Computed values

| Crystal | Symmetry | System | Method | Remark | Result | experiment |
|---|---|---|---|---|---|---|
| MnOsAl | P4/nmm | +2% uniaxial strain along [100] | optB88-vdW | - | calculated band gap 0.00 eV | - |
| InGaSe2Te | Cm | -1.5% biaxial strain in the (001) plane | optPBE-vdW | without LO-TO splitting | highest zone-center phonon frequency 277 cm⁻¹ | - |
| GaAl3As2Sb2 | P3m1 | +3.38% shear strain between [0001] and [11-20] | HSE | - | calculated band gap 0.40 eV | - |
| MnPtNi4 | Cmmm | +1.5% uniaxial strain along [100], other dimensions held | GGA-PBEsol | - | net magnetic moment 1.02 μB per atom | - |
| MgScPt | Cmcm | - | GGA-PBEsol | - | longitudinal speed of sound in a polycrystal 4.504 km/s; transverse speed of sound in a polycrystal 2.300 km/s; elastic Debye temperature 291.3 K | - |
| ordered AlP0.125As0.875 | R3m | - | PET-OMat-S (machine-learned potential) | without LO-TO splitting | highest zone-center phonon frequency 430 cm⁻¹ | - |
| TiNbSe4 | P2/m | -2% biaxial strain in the (001) plane | r2SCAN+D3(BJ) | - | lattice constant a 5.962 Å; lattice constant b 3.433 Å; lattice constant c 6.219 Å; density 5.958 g/cm³; mean distance to the nearest neighbour 2.545 Å; shortest distance from Ti to its first shell of neighbours 2.535 Å | - |
| Mg3Ca | Fm-3m | on the lattice of Mg3La | HSE | - | density of states within about 0.2 eV of the Fermi level 0.471 states/eV per atom; mean Fermi velocity 8.174 10⁵ m/s | - |
| C2ZnN2S2 | P21/c | - | LDA | doubtful: it includes the strain energy of another functional's geometry | formation energy 0.08 eV per atom | - |
| Cs2MgGeCl6 | Fm-3m | on the lattice of Cs2CdGeCl6 | HSE | - | calculated band gap 4.05 eV | - |
| Mn5FeAl3 | Fmm2 | - | GGA-PBEsol | - | volume 11.1 Å³ per atom | - |
| SnPb3Cl8 | Cm | - | SevenNet-l3i5 (machine-learned potential) | - | volume 30.7 Å³ per atom | - |
| Ti2Ag5Au | Cmmm | - | SevenNet-l3i5 (machine-learned potential) | - | formation energy 0.01 eV per atom | - |
| L12 TiIr3 | Pm-3m | - | LDA | - | volume 13.9 Å³ per atom | volume = 14.36 Å³/atom (diffraction) |
| ordered NiAl0.75In1.25 | P-43m | - | HISS | - | calculated band gap 0.00 eV | - |
| Ba2SCl2 | P-3m1 | - | rVV10 | - | volume 32.7 Å³ per atom | - |
| β-gallium(II) sulfide | - | +0.75% uniaxial strain along [0001] | r2SCAN+D3(BJ) | without LO-TO splitting | highest zone-center phonon frequency 369 cm⁻¹ | unstrained GaS (layered hexagonal, P63/mmc): highest zone-centre phonon = 359 cm⁻¹ (Raman spectroscopy) |
| Sr8N4Se | F-43m | - | DD-RSH-CAM | - | calculated band gap 1.14 eV | - |
| Sc2HfIr2 | P-3m1 | - | PET-MAD-S 1.6 (machine-learned potential) | - | elastic constant C44 60.26 GPa; Poisson's ratio (Hill average) 0.340; longitudinal speed of sound in a polycrystal 4.166 km/s; transverse speed of sound in a polycrystal 2.053 km/s; elastic Debye temperature 253.6 K | - |
| ordered Ba0.5Ca0.5Se | P4/mmm | - | HSE | - | calculated band gap 2.90 eV | - |
| Ti3Ru2PtFe3Al3 | Imm2 | - | PET-OMat-S (machine-learned potential) | - | volume 13.4 Å³ per atom | - |
| SrCuO6I | P312 | -0.75% uniaxial strain along [1-100] | SevenNet-0+D3(BJ) (machine-learned potential) | - | lowest optical phonon at the zone centre (negative if imaginary) 109.6 cm⁻¹ | - |
| NbCrN | P4/nmm | +2% uniaxial strain along [001], other dimensions held | MACE-MPA-0 (machine-learned potential) | without LO-TO splitting | highest zone-center phonon frequency 522 cm⁻¹ | - |
| ordered Eu5Mg0.5Cd0.5 | I4/mmm | - | GGA-PBEsol | without LO-TO splitting | highest zone-center phonon frequency 186 cm⁻¹ | - |
| GaAl3N3P | Amm2 | - | HSE | - | calculated smallest direct gap 0.403 eV; hole mass (harmonic mean over directions) 0.335 m_e | - |
| B3AlAsSb3 | P3m1 | - | r2SCAN+SOC | - | formation energy 0.31 eV per atom | - |
| ordered CrSe0.25S1.75 | Cm | - | rVV10 | - | volume 17.2 Å³ per atom | - |
| ordered Sc2Hf0.5Zr0.5In | I4/mmm | - | GGA-PBEsol | - | longitudinal speed of sound in a polycrystal 4.626 km/s; transverse speed of sound in a polycrystal 2.606 km/s; elastic Debye temperature 307.4 K | - |
| ScGaAlN3 | I4mm | - | WC | doubtful: it includes the strain energy of another functional's geometry | formation energy -1.37 eV per atom | - |
| LaAlPAs | Cm | - | LDA | - | volume 24.9 Å³ per atom | - |
| SiC | P3m1 | +3% biaxial strain in the (11-20) plane, other dimensions held | BEEF-vdW | - | energy relative to the unstrained cell 30.87 meV/atom; mean in-plane stress, positive in tension 14.94 GPa | - |
| PbMgSnHgTe4 | P2/m | - | HSE | - | calculated band gap 0.00 eV | - |